* HfTaAg [P4/nmm]: optB88-vdW cell volume per atom 18.9 Å^3/atom
* SrTl [Pm-3m]: DFT-LDA cell volume per atom 30.9 Å^3/atom [lab value: volume 32.92 Å³/atom (diffraction)]
* RbKBaSnI$_6$ [R3]: DFT (r2SCAN) calculated density 3.769 g/cm3, ⟨d$_{NN}$⟩ 3.299 Å, length of lattice vector a 8.832 Å, c 22.35 Å, mean bond length at the K site for 6-fold coordination 3.594 Å, mean bond length at the Rb site for 6-fold coordination 3.707 Å
* ordered Ge$_{0.5}$Si$_{2.5}$C [Pmm2], uniaxial strain ∥ [100]: +1.2%: AM05 near-Fermi-level density of states (DOS, window half-width ≈ 0.2 eV) 0.131 states/eV per atom, energy relative to the unstrained structure 0.525 meV/atom, applied uniaxial stress (σ > 0 for tension) 0.618 GPa
* Fr2Cs3RbH6 [Cm]: DFT (r2SCAN) low-frequency dielectric constant 9.2
* beryllium telluride [F-43m], +1% (111) biaxial strain: DFT (PBEsol) cell volume per atom 22.4 Å^3/atom
* ordered Zn$_{0.5}$Hg$_{0.5}$S [Pmn2$_1$], +1.5% (001) biaxial strain: PET-OMAD-S (machine-learned potential) cell volume per atom 23.3 Å^3/atom
* NbAu4 [I4/m]: HISS minimum optical phonon frequency ω$_{min}$ at the Γ point (imaginary modes negative) 85.60 cm^-1
* ordered Mg$_{0.5}$Cd$_{0.5}$Se$_{0.75}$Te$_{0.25}$ [Pm]: PET-OMat-S (machine-learned potential) heat of formation -0.87 eV per atom
* Cd$_2$Sn$_2$As$_2$BiSb [C2], uniaxial strain ∥ [100]: -1.2%: DFT (r2SCAN) (remark: without LO-TO splitting) highest-frequency Γ mode without LO–TO splitting 203 cm^-1
* Si2N2O [Cmc21], -0.5% uniaxial strain along [001]: HSE06+BSE lowest direct exciton binding energy 0.518 eV, refractive index at λ = 589 nm from the Bethe–Salpeter equation 1.868 [lab value: unstrained Si2N2O (sinoite, Cmc21): refractive index 1.74 (at 589 nm, least principal value)]
* TiPt$_4$Al [Cmmm]: DFT (r2SCAN) cell volume per atom 15.1 Å^3/atom